DD-RSH-CAM run on C₂H₈ClNOGe (P1̄) finished: computed VBM–CBM gap = 7.96 eV
M06-SX run on BaAg₂GeSe₄ (I4̄2m), cell parameters taken from BaAg₂SiSe₄ finished: computed VBM–CBM gap = 1.18 eV; vs measured: unstrained BaAg2GeSe4 (I222): band gap = 1.57 eV (298 K, diffuse reflectance)
HSE06 run on platinum nickel palladium telluride (Pt₂NiPdTe₈) (P1̄) finished: computed VBM–CBM gap = 0.00 eV
GW (G0W0 from PBEsol) run on SrAl2ZrO6 (R32) finished: computed VBM–CBM gap = 5.26 eV
evGW0@r²SCAN run on Ga₂TeSe (Ima2), (001) plane strained biaxially by +1.5% finished: computed VBM–CBM gap = 0.71 eV; vs measured: GaTe0.5Se0.5 (alloy, monoclinic, C2/m): band gap = 1.8 eV (nanostructure, photoluminescence)
sX-LDA run on sodium uranium oxide (Na₂UO₄) (I4/mmm) finished: computed VBM–CBM gap = 3.73 eV
r²SCANh run on C₂I₄O₂Pt₂ (C2/c), -2.25% (001) biaxial strain, out-of-plane dimension fixed finished: computed VBM–CBM gap = 2.41 eV
HSE06 run on AgPdAu2In (P3m1), on the lattice of CoPdAu2In finished: computed VBM–CBM gap = 0.00 eV